{"formula": "chalcopyrite CuAlS2", "sg": "I-42d", "xc": "GGA-PBEsol", "remark": "without LO-TO splitting", "top optical phonon [cm⁻¹]": 436, "measured": "highest zone-centre phonon = 446 cm⁻¹ (single crystal, 300 K, Raman scattering)"}
{"formula": "perovskite barium stannate", "xc": "r2SCAN+rVV10", "energy of formation [eV per atom]": -2.6}
{"formula": "I1 P1 Te2 Zn4", "sg": "I4̄", "xc": "DD-RSH-CAM with spin-orbit coupling", "calculated excess of the least direct gap over the band gap by DD-RSH-CAM [eV]": 0.01}
{"formula": "defect chalcopyrite mercury indium selenide", "xc": "r2SCAN+rVV10", "density-of-states mass of the electrons [mₑ]": 0.12, "electron mass in the lightest direction [mₑ]": 0.11, "electron mass in the heaviest direction [mₑ]": 0.16, "electrons' distance to the next band at their edge [eV]": 1.89, "density-of-states mass of the holes [mₑ]": 1.38, "hole mass in the lightest direction [mₑ]": 0.61}